InAl3As3Sb [Ima2], on the lattice of GaAl3As3Sb / DFT-PBE / hole eff. mass (directional harmonic avg.): 0.245 m₀
monoclinic ordered Sn₀.₂₅Ge₀.₅Si₀.₂₅O₂ [C2/m, no. 12], +1% biaxial strain parallel to (001) / MACE-MPA-0 (machine-learned potential) / V/N: 10.0 Å^3/atom
RuCoAl2 [P4/mmm], P4/mmm order with 67% unlike pairs / DFT-PBEsol / V/N: 12.3 Å^3/atom
tetragonal C₄Hf₃Ta [P4/mmm, no. 123] / DFT-PBE / V/N: 12.2 Å^3/atom
CoTi [Pm-3m], on the lattice of CoGa / DFT-r2SCAN / computed energy gap: 0.00 eV; vs measured: unstrained CoTi (Pm-3m): band gap = 0 eV (a metal, no gap)
tetragonal ordered AlP₀.₅As₀.₅ [P4̄m2, no. 115] / DFT-PBEsol / hole eff. mass (directional harmonic avg.): 0.282 m₀
rhombohedral ordered In₀.₅Ga₀.₅As₀.₅Sb₀.₅ [R3m, no. 160], +0.5% biaxial strain parallel to (0001) / DFT-PBE / cell parameter a: 4.409 Å / unit-cell edge length c: 21.42 Å / volumetric mass density: 5.267 g cm⁻³ / mean nearest-neighbour distance: 2.594 Å / minimum distance from In to its nearest neighbors: 2.695 Å / longest In bond length in the first coordination shell: 2.872 Å
rhombohedral Sb₂SeTe₂ [R3m, no. 160] / PBE+D3(BJ) / lowest zone-center optical phonon frequency (negative if imaginary): 53.74 cm^-1
rhombohedral Al₆As₇Ga [R3m, no. 160] / DFT-PBE / cell parameter a: 4.056 Å / unit-cell edge length c: 69.50 Å / volumetric mass density: 3.804 g cm⁻³ / mean nearest-neighbour distance: 2.482 Å / minimum distance from As to its nearest neighbors: 2.480 Å / longest As bond length in the first coordination shell: 2.490 Å
monoclinic Co₆Fe₅Ti [P2/m, no. 10] / DFT (LDA) / V/N: 10.8 Å^3/atom
Lu2Ni3Ge5 [Ibam] / DFT-PBE / largest single-site spin moment (m_max): 0.000 μ_B
monoclinic CrNaSe₂ [C2/m, no. 12], pressure: 3 GPa / DFT-PBE (remark: not the ground state) / hole eff. mass (directional harmonic avg.): 0.490 m₀ / largest single-site spin moment (m_max): 2.757 μ_B; vs measured: CrNaSe2 (R-3m) at ambient pressure: ordered moment = 2.36 μB (for Cr, powder neutron diffraction)
trigonal SnTe₄W [P3m1, no. 156] / r2SCAN+rVV10 / volumetric mass density: 7.609 g cm⁻³ / mean nearest-neighbour distance: 2.839 Å / cell parameter a: 3.864 Å / unit-cell edge length c: 13.72 Å / avg. NN distance at the W site (6 neighbors): 2.780 Å
t-zirconium(IV) oxide, +0.75% biaxial strain parallel to (110) / DFT-PBE / lattice strain Δd/d_0 of the (110) planes: -0.307 %
NbZrTi2Si4 [Pmmm] / WC / V/N: 15.5 Å^3/atom
orthorhombic Fe₂MnNi₇Pd₂ [Pmm2, no. 25], uniaxially strained by +1.6% along [010] / DFT-PBE / cell parameter a: 3.601 Å / lattice parameter b: 3.712 Å / unit-cell edge length c: 10.88 Å / volumetric mass density: 9.024 g cm⁻³ / mean nearest-neighbour distance: 2.527 Å / minimum distance from Fe to its nearest neighbors: 2.458 Å
Pb2HfZrO6 [P4/mmm] / DFT-PBEsol / V/N: 14.1 Å^3/atom
otavite (CdCO3) [R-3c], -3.6% biaxial strain in the (10-10) plane / PBEsol+D3(BJ)-ATM / static dielectric constant ε_0: 12.0
orthorhombic ordered Co₂Hf₀.₅Zr₀.₅Si₂ [Cmmm, no. 65], -1.5% biaxial strain parallel to (001) / DFT-PBE (remark: doubtful: the k-mesh, or the interpolation on it, may be too coarse) / DOS within ~0.2 eV of E_F: 0.506 states/eV per atom
trigonal ordered InSb₀.₂₅As₀.₇₅ [P3m1, no. 156], -1.6% biaxial strain parallel to (0001) / SevenNet-l3i5 (machine-learned potential) / energy relative to the unstrained structure: 4.122 meV atom⁻¹ / mean in-plane stress (negative in compression): -1.346 GPa
InScN2 [P-4m2] / DFT-PBEsol / electron band mass: 0.27 m₀
orthorhombic AsO₆Pb₂Ta [Amm2, no. 38] / DFT-PBEsol / electron band mass: 0.42 m₀
CsCl-type cobalt monosilicide / MACE-MPA-0 (machine-learned potential) / B_0: 264 GPa; vs measured: CoSi (P213): bulk modulus = 207 GPa
trigonal ordered Sn₀.₂₅Si₀.₂₅Ge₀.₅ [P31m, no. 157], -1.5% biaxial strain parallel to (0001) / DFT-PBEsol / lattice strain Δd/d_0 of the (0001) planes: 0.644 %
ordered In₀.₅Ga₀.₅S, 2D sheet, strained -1% along both in-plane axes / DFT-r2SCAN (remark: without LO-TO splitting) / maximum zone-center phonon frequency (no LO-TO splitting): 342 cm^-1
hexagonal plumbous oxide [P6₃/mmc, no. 194] / PBE+D3(BJ) / V/N: 17.5 Å^3/atom; vs measured: PbO (P4/nmm): volume = 19.84 Å³/atom (diffraction)
orthorhombic ordered Cu₃Sn₀.₅Ge₀.₅ [Pmm2, no. 25], uniaxially strained by +1% along [001] / DFT-PBE / DOS within ~0.2 eV of E_F: 0.281 states/eV per atom / uniaxial stress (+ tensile, − compressive): 0.666 GPa
tetragonal ordered PbS₀.₅Se₀.₅ [P4/nmm, no. 129], -2.4% axial strain along [001] at fixed cross-section / DFT-PBEsol / uniaxial stress (+ tensile, − compressive): -4.026 GPa
FeAsCl [Pmn21], at 2.5 GPa / DFT-PBEsol (remark: without LO-TO splitting) / maximum zone-center phonon frequency (no LO-TO splitting): 386 cm^-1
SiGeN2O [P21] / DFT (LDA) / electron band mass: 0.43 m₀
Cs2SnI6 [Fm-3m], +1% uniaxial strain along [111] / DFT-PBE / energy relative to the unstrained structure: 0.151 meV atom⁻¹ / uniaxial stress (+ tensile, − compressive): 0.106 GPa
orthorhombic ordered Hf₀.₅Zr₀.₅GeO₄ [Pmmm, no. 47] / DFT-r2SCAN / formation energy: -2.63 eV/atom